crystal; symmetry; case; theory; result; lab value
zinc-blende CdSe; -; -; GW (G0W0@LDA); calculated smallest direct gap 1.018 eV; band gap 1.7 eV (sphalerite, 300 K, direct)
Ni3Cu3Sn2; No. 187; -; GGA-PBEsol; density of states within about 0.2 eV of the Fermi level 0.520 states/eV per atom; -
In2Ga2SSe3; No. 156; at 0.5 GPa; PBE+D3(BJ); volume 26 Å³/atom; -
EuZn2Ge2; No. 129; [110]–[001] shear strain: +1.5%; CHGNet 0.3.0 (machine-learned potential); "energy relative to the unstrained cell -0.120 meV/atom; shear stress 0.059 GPa"; -
Sm4NiGa6Al6; No. 229; -; GGA-PBE; lattice constant a 8.691 Å; -
L12 MnNi3; -; -; rSCAN; "density of states within about 0.2 eV of the Fermi level 0.488 states/eV per atom; spin polarisation near the Fermi level -28.21 %; largest spin moment on one atom 3.516 μB"; ordered moment 3.2 μB (for Mn, ordered alloy)
alpha-Na2MoO4; -; +2% biaxial strain parallel to (001), zero out-of-plane strain; r²SCAN; "lowest optical phonon at the zone centre (negative if imaginary) 109.4 cm⁻¹; mean electronic relative permittivity 2.758; long-wavelength refractive index (mean over directions) 1.661; birefringence (extraordinary less ordinary index) -0.007"; unstrained Na2MoO4 (Fd-3m): refractive index 1.714 (powder, at 589 nm, grain immersion)
tetragonal SrHfO3; No. 140; +3% equibiaxial strain in (001); PET-OMat-S (machine-learned potential); "energy relative to the unstrained cell 22.06 meV/atom; mean in-plane stress, positive in tension 8.112 GPa"; -